Q: What does rVV10 give for AuAlCl4 in R-3m?
A: The E_f is -0.68 eV per atom.

Q: What does PBEsol give for Hg2SeTe in No. 160 (ε_biax = +3% in the (10-10) plane)?
A: The volume is 32.5 Å³ per atom.

Measurements on MgZnO2 (alloy, P63mc) find a band gap of 4.5 eV (film).
Task: estimate the GLLB-SC result for magnesium zinc oxide (MgZnO2) in No. 115.
Answer: calculated minimum direct band gap 4.192 eV

Q: What does PBE+D3 give for Al2PAs in No. 160?
A: The reciprocal of the direction-averaged inverse hole effective mass is 0.284 m_e.

Task: estimate the LDA result for cesium lithium yttrium fluoride (Cs2LiYF6) in No. 225.
Answer: electron band mass 0.44 m_e

Task: estimate the Stillinger-Weber (force field) result for Zn6SSe5 in No. 8.
Answer: modulus of rigidity (Hill average) 29.69 GPa, polycrystalline Young's modulus (Hill) 78.07 GPa, polycrystalline Poisson's ratio ν (Hill average) 0.315, polycrystalline longitudinal sound velocity 4.647 km/s, polycrystalline transverse sound velocity 2.417 km/s and ΘD (elastic) 286.1 K

Q: What does PBE give for Li3Br2I in No. 139?
A: The reciprocal of the direction-averaged inverse hole effective mass is 0.723 m_e.

Task: estimate the PBEsol result for BiNiO3 in R3c.
Answer: volume 11.1 Å³ per atom